DFT results

HgBe<sub>2</sub>SeTe<sub>2</sub> [I-4m2] by DFT (PBE) (remark: without LO-TO splitting) -> highest zone-center phonon 482 cm-1
InGaS<sub>2</sub> [P-6m2], 1 GPa by PBE+D3(BJ) (remark: without LO-TO splitting) -> highest zone-center phonon 337 cm-1
rock-salt zirconium(III) nitride by DFT (PBE) (remark: without LO-TO splitting) -> highest zone-center phonon 480 cm-1
Pb<sub>3</sub>ZrHf<sub>2</sub>O<sub>9</sub> [Pmm2] by SevenNet-l3i5 (machine-learned potential) (remark: without LO-TO splitting) -> highest zone-center phonon 691 cm-1
LaFeSi [P4/nmm], uniaxially strained by -0.5% along [110] by MACE-MPA-0 (machine-learned potential) (remark: without LO-TO splitting) -> highest zone-center phonon 345 cm-1
quartz (silicon(IV) oxide) [P3<sub>2</sub>21], uniaxially strained by +2% along [1-100] by DFT (PBE) (remark: without LO-TO splitting) -> highest zone-center phonon 1133 cm-1 [experimental value: unstrained SiO2 (P3221): highest zone-centre phonon = 1157 cm⁻¹ (1.5 K, infrared reflectivity fit)]
thallium bismuth disulfide (TlBiS<sub>2</sub>) [R-3m], +1.5% (0001) biaxial strain by DFT (r2SCAN) (remark: without LO-TO splitting) -> highest zone-center phonon 236 cm-1
Ti3Hf2C2N3 [Imm2] by MACE-MPA-0 (machine-learned potential) (remark: without LO-TO splitting) -> highest zone-center phonon 615 cm-1
Cu2SnO4 [I-42m] by SevenNet-l3i5 (machine-learned potential) (remark: doubtful: it relaxed to a cell whose proportions differ from the given one's by over 8%; without LO-TO splitting) -> highest zone-center phonon 551 cm-1
Sr<sub>2</sub>SbCl [P3m1], lattice fixed to that of Ca<sub>2</sub>SbCl by DFT (PBE) (remark: without LO-TO splitting) -> highest zone-center phonon 230 cm-1
MgCu<sub>2</sub>Zn<sub>2</sub>O<sub>5</sub> [R3m] by MACE-MPA-0 (machine-learned potential) (remark: without LO-TO splitting) -> highest zone-center phonon 530 cm-1
SnSe2, sheet, +0.5% biaxial strain in its plane by SevenNet-0 (machine-learned potential) (remark: without LO-TO splitting) -> highest zone-center phonon 187 cm-1
Al2B2N2AsP [P-6m2], +1.2% shear strain between [11-20] and [0001] by PBE+D3(BJ) (remark: without LO-TO splitting) -> highest zone-center phonon 1011 cm-1
rock-salt potassium bromide by PET-OMat-S+D3(BJ) (machine-learned potential) (remark: without LO-TO splitting) -> highest zone-center phonon 116 cm-1 [experimental value: KBr (Fm-3m): highest zone-centre phonon = 115 cm⁻¹ (film, far-infrared transmission)]
wurtzite gallium monoarsenide [P6<sub>3</sub>mc] by PBEsol+D3 (remark: without LO-TO splitting) -> highest zone-center phonon 271 cm-1 [experimental value: GaAs (P63mc): highest zone-centre phonon = 267 cm⁻¹ (nanostructure, Raman scattering at room temperature)]
Rb<sub>4</sub>SnS<sub>4</sub> [P-43m] by PET-MAD-S 1.6 (machine-learned potential) (remark: without LO-TO splitting) -> highest zone-center phonon 326 cm-1